DFT results

Formula & Space group & Case & Theory & Remark & Result & experimental value \\
\hline
TlCs$_{2}$As(0 1 0) surface & Amm2, no. 38 & 11.2 Å film & HLE16 & - & E$_{vac}$ − E$_{VBM}$ 1.98 eV & - \\
ordered Sc$_{0.125}$In$_{0.75}$Ga$_{0.125}$N & C2/m, no. 12 & neutral vacant nitrogen site (Vac$_{\mathrm{N}}$) (site 4 of 4), 32-atom cell & HSE06 & - & calculated HOMO-LUMO energy gap ΔE$_{HL}$ 0.000 eV & - \\
wolframite-type MoNiO$_{4}$ & P2/c, no. 13 & rhenium incorporated on the nickel sublattice (Re$_{\mathrm{Ni}}$), 1 in 4 & HSE06 & not the ground state & calculated width of the largest electronic gap close to E$_{F}$ 0.795 eV; calculated HOMO-LUMO energy gap ΔE$_{HL}$ 0.279 eV; total spin magnetic moment of the cell 7 Bohr magnetons & undoped MoNiO4 (P2/c): band gap 1.7 eV (polycrystal, 295 K, optical reflectance edge) \\
RhTa$_{2}$Ti$_{8}$ & P-1, no. 2 & manganese incorporated on the titanium sublattice (Mn$_{\mathrm{Ti}}$) (next to 1 Rh, 1 Ta and 9 Ti), 1 in 24 & r2SCAN & - & substitutional energy 0.29 eV & - \\
WCs$_{2}$OBr$_{3}$Cl$_{2}$ & Fmm2, no. 42 & - & PBEsol & - & E$_{f}$ -1.55 eV atom⁻¹ & - \\
Ga$_{8}$N$_{7}$P & Cm, no. 8 & neutral vacant gallium site (Vac$_{\mathrm{Ga}}$) (site 3 of 6), 32-atom cell, from the pure elements & MS1 & doubtful: it includes the strain energy of another functional's geometry & ΔE$_{f}$ 3.45 eV & - \\
GeSi$_{2}$ & I4$_{1}$/amd, no. 141 & - & HSE12s & - & calculated minimum vertical band gap 1.035 eV & - \\
Cs2InCrI3Cl3 & Fmm2 & - & LDA & doubtful: it includes the strain energy of another functional's geometry & E$_{mix}$ (ref. Cs$_{2}$InCrCl$_{6}$ and Cs$_{2}$InCrI$_{6}$, both Fm-3m) 23.66 meV/atom & - \\